Computed values

PBEsol run on CsRbMgCrH6 in P3m1, spins alternating (10-10) planes finished: calculated E_gap = 0.20 eV
DD-RSH-CAM run on CaLi4P2 in R-3m finished: calculated E_gap = 1.85 eV
HSE06+D3(BJ) run on triclinic C17H22O5S in P1, at 1.5 GPa finished: calculated E_gap = 4.59 eV
optB88-vdW run on rhombohedral ordered Ge0.8Sn0.2S0.2Te0.8 in R-3m, at 2 GPa finished: calculated E_gap = 0.00 eV
HSE06 run on NiAs-type MgTe in P63/mmc, +1% uniaxial strain along [1-100], other dimensions held finished: calculated E_gap = 1.44 eV [measured: unstrained MgTe (F-43m): band gap 3.6 eV]
HSE06+D3(BJ) run on triclinic C6H6N2O2Te in P-1, at 2 GPa finished: calculated E_gap = 2.86 eV
HSE06 run on orthorhombic In2Rh in Pnma finished: calculated E_gap = 0.00 eV
GW (G0W0@r2SCAN) run on rhombohedral Ge2S3H2 in R-3, -0.75% biaxial strain in the (0001) plane finished: calculated E_gap = 4.53 eV
HSE12s run on monoclinic ordered Ag2FeSnSe3.5S0.5 in Pm, at 4 GPa finished: calculated E_gap = 1.35 eV
BLYP+D3 run on orthorhombic ordered Cs0.5Rb0.5CuS0.5Se0.5 in Amm2 finished: calculated E_gap = 1.66 eV
r²SCAN run on triclinic ordered Sr0.5Ca0.5Mg2Al2N4 in P1, +2.25% biaxial strain in the (001) plane finished: calculated E_gap = 2.80 eV
PBEsol run on orthorhombic ordered In0.5Ga0.5P0.5Sb0.5 in P222_1, +3% biaxial strain in the (001) plane finished: calculated E_gap = 0.00 eV
HSE06 run on tetragonal ordered PtCdSe0.5Te1.5 in I4/mmm finished: calculated E_gap = 0.00 eV
B3PW91 run on rhombohedral BiInNa2I6 in R3, -1% biaxial strain in the (0001) plane finished: calculated E_gap = 2.61 eV
PBEsol+SOC run on V4Mo3Fe in P4/mmm finished: calculated E_gap = 0.00 eV
TASK run on trigonal VInCaF6 in P312, -1% uniaxial strain along [0001] finished: calculated E_gap = 0.00 eV
HSE06 run on fluorite-type tin(IV) oxide (remark: doubtful: two programs disagree under PBEsol) finished: calculated E_gap = 1.80 eV [measured: SnO2 (rutile, P42/mnm): band gap 3.5 eV]
HSE12s run on tetragonal ZrHf2SiS8 in P-42m finished: calculated E_gap = 1.56 eV
HISS run on tetragonal In2Cu2NiPdZr2 in P-4m2 finished: calculated E_gap = 0.00 eV
PBEsol+U run on trigonal MnLaSbO6 in P312, at 6 GPa finished: calculated E_gap = 2.26 eV
PBEsol run on tetragonal ordered Fe2CoSi0.5Ge0.5 in P-4m2, +2.25% shear strain between [001] and [100] finished: calculated E_gap = 0.00 eV
r2SCAN+D3(BJ) run on monoclinic C4O2Se4 in P2_1/c, +1.5% biaxial strain in the (010) plane, other dimensions held finished: calculated E_gap = 2.66 eV
PBEsol run on orthorhombic CdCu2SiS4 in Pmn2_1, +0.75% biaxial strain in the (010) plane finished: calculated E_gap = 1.00 eV [measured: unstrained CdCu2SiS4 (wurtz-stannite, Pmn21): band gap 2.45 eV (300 K, indirect)]
PBEsol+SOC run on monoclinic Al7Ni2Co3Pt2 in P2/m, +1.5% shear strain between [010] and [100] finished: calculated E_gap = 0.00 eV
HSE06 run on LuPdAl in Pnma, +1.5% uniaxial strain along [001] finished: calculated E_gap = 0.00 eV
HSE06 run on orthorhombic Ag2GeS3 in Cmc2_1 finished: calculated E_gap = 1.78 eV [measured: optical gap 2.04 eV (extrapolated as for an indirect gap, at an unstated temperature, by diffuse reflectance, on a polycrystalline sample)]
r²SCAN run on monoclinic Ga3In8 in C2/m, on the lattice of In8Sn3 finished: calculated E_gap = 0.00 eV
HSE06 run on orthorhombic Zn2CdSTe2 in C222, +2% biaxial strain in the (001) plane, other dimensions held finished: calculated E_gap = 0.59 eV
PBEsol run on cubic ZnV3 in Pm-3m, spins ferromagnetic finished: calculated E_gap = 0.00 eV
HSE06 run on tetragonal InBi (indium monobismuthide) in P4/nmm, +0.8% biaxial strain in the (110) plane finished: calculated E_gap = 0.00 eV
PBEsol run on orthorhombic Al2YLa in Amm2 finished: calculated E_gap = 0.00 eV
PBEsol+DMFT run on hexagonal TiBiO3 in P6_3/mmc finished: calculated E_gap = 0.00 eV